Simulation summary

DFT-r2SCAN run on AsCu3SSe3 in Cm, No. 8 finished: formation energy = -0.22 eV per atom
DFT-r2SCAN run on antiperovskite CCo3Sn in Pm-3m, No. 221 finished: formation energy = 0.15 eV per atom
DFT-r2SCAN run on O6SmY3 in Ia-3, No. 206 finished: formation energy = -3.83 eV per atom
r2SCAN+rVV10 run on Li3Se4 in P1, No. 1 finished: formation energy = -0.83 eV per atom
r2SCAN+U run on FeGeO3 in Pmma, No. 51 finished: formation energy = -1.69 eV per atom
r2SCAN+U run on tetragonal FOY finished: formation energy = -4.25 eV per atom; vs measured: FOY (R-3m): formation enthalpy = -1235 kJ/mol (powder, 298 K, oxide melt drop solution calorimetry)
vdW-DF3-opt2 run on Ca3ClS in P-3m1, No. 164 finished: formation energy = -1.66 eV per atom
DFT-r2SCAN run on La2NdTe3 in P-62m, No. 189 finished: formation energy = -1.72 eV per atom
DFT-PBEsol run on B6Ba4Be2Cl3NaO18Ti2 in P4_2nm, No. 102 finished: formation energy = -2.75 eV per atom
r2SCAN+rVV10 run on CdHg2Se4Zn in I-4, No. 82 finished: formation energy = -0.50 eV per atom
DFT-r2SCAN run on fct CoPt finished: formation energy = -0.14 eV per atom
DFT-r2SCAN run on NaCl-type SY finished: formation energy = -2.26 eV per atom